At the DFT-HSE06 level, B₆As₅Sb (space group No. 8) (biaxial ε_∥ = +2%, (001) plane) shows a unit-cell parameter a of 18.18 Å, a unit-cell parameter b of 3.497 Å, a c-axis lattice parameter of 5.919 Å, a mass density of 5.279 g/cm³, a mean NN distance of 2.093 Å and a distance from arsenic to the closest atom in its first coordination shell of 2.043 Å.
At the DFT-r2SCAN level, LaY₃Ge₂Mo₂O₁₆ (space group No. 5) (biaxial ε_∥ = -1.5%, (010) plane) shows a unit-cell parameter a of 7.192 Å, a unit-cell parameter b of 11.30 Å, a c-axis lattice parameter of 7.166 Å, a mass density of 5.696 g/cm³, a mean NN distance of 1.867 Å and a distance from germanium to the closest atom in its first coordination shell of 1.765 Å.
At the DFT-r2SCAN level, Zn₅S₃Se₂ (space group No. 160) (-1.5% strain applied along the [0001] axis) shows a unit-cell parameter a of 3.899 Å, a c-axis lattice parameter of 47.01 Å, a mass density of 4.678 g/cm³, a mean NN distance of 2.352 Å, a distance from selenium to the closest atom in its first coordination shell of 2.409 Å and a longest Se bond length in the first coordination shell of 2.442 Å.
According to DFT-r2SCAN, C40 CrSi2 (space group P6222) (+1% uniaxial strain along [0001]) has a unit-cell parameter a of 4.357 Å, a c-axis lattice parameter of 6.379 Å, a mass density of 5.138 g/cm³, a mean NN distance of 2.469 Å, a distance from chromium to the closest atom in its first coordination shell of 2.472 Å and a longest Cr bond length in the first coordination shell of 2.520 Å. In experiments on unstrained CrSi2 (C40, P6222), the density is 4910 kg/m³. In experiments on unstrained CrSi2 (γ hP9, P6222), a = 4.42 Å.
At the r²SCAN+D3(BJ) level, C₄HN₅ (space group No. 14) shows a unit-cell parameter a of 5.980 Å, a unit-cell parameter b of 10.93 Å, a c-axis lattice parameter of 7.514 Å, a mass density of 1.615 g/cm³, a mean NN distance of 1.196 Å and a conventional-cell β of 94.09 degrees. In experiments on it, a = 6.016, b = 11.217, c = 7.562 Å (single crystal, 200 K, single-crystal X-ray diffraction, on the paper's own axes).
At the DFT-r2SCAN level, Pt₄TiZr₂Si₄ (space group No. 71) (+1.2% strain applied along the [010] axis) shows a unit-cell parameter a of 4.009 Å, a unit-cell parameter b of 6.855 Å, a c-axis lattice parameter of 12.90 Å, a mass density of 10.52 g/cm³, a mean NN distance of 2.499 Å and a distance from silicon to the closest atom in its first coordination shell of 2.356 Å.
At the DFT-r2SCAN level, MoNb₇ (space group No. 123) (biaxial ε_∥ = -1.5%, (110) plane) shows a unit-cell parameter a of 3.285 Å, a c-axis lattice parameter of 12.98 Å, a mass density of 8.857 g/cm³, a mean NN distance of 2.782 Å, a distance from niobium to the closest atom in its first coordination shell of 2.759 Å and a longest Nb bond length in the first coordination shell of 3.289 Å.
According to DFT-PBEsol, HgCuF₅ (space group No. 12) has a unit-cell parameter a of 9.955 Å, a unit-cell parameter b of 3.840 Å, a c-axis lattice parameter of 6.411 Å, a mass density of 6.231 g/cm³, a mean NN distance of 1.935 Å and a conventional-cell β of 128.7 degrees.
According to PBE+U, Na2CrF6 (space group P-3) has a unit-cell parameter a of 9.623 Å and a c-axis lattice parameter of 4.668 Å.
According to DFT-PBEsol, Pt3Ni (space group P4/mmm) (+0.8% uniaxial strain along [001]) has a unit-cell parameter a of 2.720 Å, a c-axis lattice parameter of 7.562 Å, a mass density of 19.11 g/cm³, a mean NN distance of 2.625 Å, a distance from platinum to the closest atom in its first coordination shell of 2.593 Å and a longest Pt bond length in the first coordination shell of 2.806 Å.
At the DFT-HSE06 level, Ag2HfWO6 (space group R3) shows a unit-cell parameter a of 5.392 Å, a c-axis lattice parameter of 16.52 Å, a mass density of 8.073 g/cm³ and a mean NN distance of 2.028 Å.
At the DFT-HSE06 level, Cd₂Pb₄Se₃Te₃ (space group No. 8) (at 3 GPa) shows a unit-cell parameter a of 14.21 Å, a unit-cell parameter b of 4.316 Å, a c-axis lattice parameter of 12.14 Å, a mass density of 8.242 g/cm³, a mean NN distance of 2.951 Å and a distance from cadmium to the closest atom in its first coordination shell of 2.814 Å.